Calculated properties

WS3 (space group P6/mmm, #191); PBEsol; cell volume per atom: 27.3 Å³ per atom
K2NiF4-type Sr2MoO4, at 2 gigapascals; LDA; cell volume per atom: 13.3 Å³ per atom
CdTe (space group P6422, #181); PBEsol (remark: doubtful); cell volume per atom: 30.4 Å³ per atom; vs expt.: CdTe (F-43m): volume = 34.01 Å³/atom (diffraction)
cubic perovskite SrRuO3, at 2.5 gigapascals; MACE-MPA-0 (machine-learned potential); cell volume per atom: 12.4 Å³ per atom; vs expt.: SrRuO3 (Pnma) at ambient pressure: volume = 12.08 Å³/atom (diffraction)
beta-brass (CuZn) (space group Pm-3m, #221); r²SCAN; cell volume per atom: 12.5 Å³ per atom; vs expt.: volume = 12.77 Å³/atom (diffraction)
ordered Hf0.25Ti0.75O2 (space group C222, #21); GFN1-xTB (tight binding); cell volume per atom: 10.7 Å³ per atom
PtCu4 (space group Immm, #71); PBEsol; cell volume per atom: 12.2 Å³ per atom
ZrNCl (space group R-3m, #166), (0001)-plane biaxial strain: -3%; rev-vdW-DF2; cell volume per atom: 16.7 Å³ per atom; vs expt.: unstrained ZrNCl (R-3m): volume = 17.29 Å³/atom (diffraction)
ordered CuAlSe1.5Te0.5 (space group C2, #5); PET-OMAD-S (machine-learned potential); cell volume per atom: 22.6 Å³ per atom
ZnSnGe2O7 (space group C2, #5); MACE-MPA-0 (machine-learned potential); cell volume per atom: 12.7 Å³ per atom
GeSiO4 (space group C2); MACE-MPA-0+D3(BJ) (machine-learned potential); cell volume per atom: 15.5 Å³ per atom
Hf3TaFe8 (space group P3m1, #156); PET-OMat-S (machine-learned potential); cell volume per atom: 13.7 Å³ per atom
Ba2ZrSnO6 (space group P4/mmm, #123), (100)-plane biaxial strain: +3%; PET-OMAD-S (machine-learned potential); cell volume per atom: 15.0 Å³ per atom
Cs2GdAu7 (space group Cmcm, #63); PBE+U; cell volume per atom: 28.5 Å³ per atom
Pt3S4 (space group Fd-3m, #227); PET-OMat-S (machine-learned potential); cell volume per atom: 18.2 Å³ per atom
cubic CsPbCl3; r²SCAN; cell volume per atom: 36.6 Å³ per atom; vs expt.: volume = 35.22 Å³/atom (diffraction)
LaBi2AlO6 (space group Pmn21); r²SCAN; cell volume per atom: 15.5 Å³ per atom
ordered BaSnSe1.5Te1.5 (space group P-6m2, #187); PBEsol; cell volume per atom: 32.7 Å³ per atom
pyrochlore In2Mn2O7, in the ferromagnetic phase; PBEsol; cell volume per atom: 10.4 Å³ per atom
hcp Os; PBE+rVV10L; cell volume per atom: 14.2 Å³ per atom; vs expt.: volume = 13.98 Å³/atom (diffraction)
MgZn2Te3 (space group Pmm2, #25); SevenNet-0 (machine-learned potential); cell volume per atom: 31.1 Å³ per atom
Li4MgGeO4 (space group C2/m, #12), at 7.5 gigapascals; PET-OMat-S (machine-learned potential); cell volume per atom: 8.9 Å³ per atom
Pd2CoNiSn2Si2 (space group Pm, #6); PBE; cell volume per atom: 16.3 Å³ per atom
Cu2NI (space group C2, #5); PBEsol; cell volume per atom: 19.3 Å³ per atom
TaAsCl (space group P-6m2); PBE+D3(BJ); cell volume per atom: 19.4 Å³ per atom
CuAu-ordered GaAlN2 (space group P-4m2), +3% uniaxial strain along [001]; PET-MAD-S 1.6+D3(BJ) (machine-learned potential); cell volume per atom: 10.9 Å³ per atom
wolframite-type ScTaO4 (space group P2/c); PET-OMat-S (machine-learned potential); cell volume per atom: 12.0 Å³ per atom
Co3PdSi4 (space group R3, #146); PBEsol; cell volume per atom: 11.4 Å³ per atom
zinc-blende PbTe (space group F-43m); SevenNet-l3i5 (machine-learned potential); cell volume per atom: 48.7 Å³ per atom; vs expt.: PbTe (Fm-3m): volume = 33.61 Å³/atom (298 K, diffraction)
MoRu2Pt2Al4 (space group P3m1, #156); PBEsol; cell volume per atom: 16.9 Å³ per atom
SnPbZrTiO6 (space group Imm2, #44), (001)-plane biaxial strain: +2.4%; PBEsol; cell volume per atom: 13.6 Å³ per atom
TiSi3C4 (space group P3m1, #156); SevenNet-0 (machine-learned potential); cell volume per atom: 11.0 Å³ per atom